crystal & symmetry & case & method & remark & result & lab value \\
\hline
Hf$_{4}$GaSn & P4/mcc & SL with (m, n) = (1, 1) & rVV10 & - & density of states within about 0.4 eV of the Fermi level 0.807 states/eV per atom & - \\
B19 TiAu & Pmma & - & HSE06 & - & density of states within about 0.4 eV of the Fermi level 0.531 states/eV per atom; spin polarisation near the Fermi level -4.91 %; largest spin moment on one atom 1.133 μB & ordered moment 0.15 μB (for Ti, at 2 K, by neutron diffraction, on a polycrystal) \\
ScCoZn & Imma & - & WC & - & density of states within about 0.4 eV of the Fermi level 0.875 states/eV per atom & - \\
Ag$_{4}$PtAu & P$\bar{3}$m1 & SL with (m, n) = (4, 4) & r2SCAN & - & density of states within about 0.4 eV of the Fermi level 0.298 states/eV per atom & - \\
Pt2Pd2Ni2AlGa & Pmmm & 2 + 2 superlattice & OFR2 & - & density of states within about 0.4 eV of the Fermi level 0.749 states/eV per atom; spin polarisation near the Fermi level -30.66 %; largest spin moment on one atom 0.513 μB & - \\
B2 RhAl & Pm$\bar{3}$m & - & PBEsol & - & density of states within about 0.4 eV of the Fermi level 0.348 states/eV per atom & - \\
ordered Mo$_{0.5}$W$_{0.5}$FePt$_{2}$ & P4/mmm & SL with (m, n) = (1, 1) & r2SCAN & - & density of states within about 0.4 eV of the Fermi level 0.557 states/eV per atom; spin polarisation near the Fermi level -22.21 %; shear modulus (Hill average) 130.2 GPa; Young's modulus (Hill average) 332.9 GPa; elastic constant C11 523.7 GPa; elastic constant C12 68.84 GPa & - \\
HfZrAl3 & Cc & 2 + 2 superlattice & r2SCAN & - & density of states within about 0.4 eV of the Fermi level 0.502 states/eV per atom & - \\
Hf$_{3}$Pt$_{2}$Ni & P2$_{1}$/m & - & HSE06 & - & density of states within about 0.4 eV of the Fermi level 0.511 states/eV per atom & - \\
TaWRh$_{4}$Ni$_{2}$ & Amm2 & SL with (m, n) = (1, 1) & r2SCAN-L & - & density of states within about 0.4 eV of the Fermi level 0.653 states/eV per atom & - \\
TaNbGa & I4mm & - & r2SCAN+rVV10 & - & density of states within about 0.4 eV of the Fermi level 0.786 states/eV per atom & - \\
SnSi$_{2}$Ge$_{2}$C & Pm & SL with (m, n) = (1, 1) & r2SCAN & doubtful: differences from other cells or methods may come from unequal k-meshes, smearings or other settings & density of states within about 0.4 eV of the Fermi level 0.104 states/eV per atom & - \\
RhAuCd$_{2}$In$_{2}$ & P4mm & SL with (m, n) = (1, 1) & LDA & - & density of states within about 0.4 eV of the Fermi level 0.488 states/eV per atom & - \\
V$_{4}$MnCrAl$_{2}$ & P$\bar{4}$m2 & SL with (m, n) = (1, 1) & LDA & - & density of states within about 0.4 eV of the Fermi level 1.168 states/eV per atom & - \\
rutile-type RuO$_{2}$ & - & - & PBEsol & - & density of states within about 0.4 eV of the Fermi level 0.685 states/eV per atom & - \\
marcasite OsN$_{2}$ & - & - & HSEsol & - & density of states within about 0.4 eV of the Fermi level 0.144 states/eV per atom & - \\
TiNiGeSi & Pm & - & PBEsol & - & density of states within about 0.4 eV of the Fermi level 0.574 states/eV per atom & - \\
ordered Ti$_{2}$Al$_{0.5}$Ga$_{0.5}$O & P$\bar{3}$m1 & SL with (m, n) = (2, 2) & HSE06 & - & density of states within about 0.4 eV of the Fermi level 0.477 states/eV per atom & - \\
Pt$_{5}$Sn & Cmmm & - & r2SCAN+SOC & - & density of states within about 0.4 eV of the Fermi level 0.722 states/eV per atom & - \\
InSn & P$\bar{3}$m1 & SL with (m, n) = (2, 2) & HSE06 & - & density of states within about 0.4 eV of the Fermi level 0.480 states/eV per atom & - \\
USbSe & P4/nmm & - & LDA & - & density of states within about 0.4 eV of the Fermi level 2.021 states/eV per atom; spin polarisation near the Fermi level 82.03 %; largest spin moment on one atom 2.181 μB & ordered moment 1.5 μB (ZrSiS type, for U) \\
TiSe & P-6m2 & - & HSE12s & - & density of states within about 0.4 eV of the Fermi level 0.180 states/eV per atom & - \\
ordered Ta$_{0.5}$Nb$_{0.5}$Co$_{3}$ & P4/mmm & SL with (m, n) = (2, 2) & HLE17 & - & density of states within about 0.4 eV of the Fermi level 0.977 states/eV per atom & - \\
V$_{2}$GaC & P6$_{3}$/mmc & - & PBEsol+SOC & - & density of states within about 0.4 eV of the Fermi level 0.574 states/eV per atom & - \\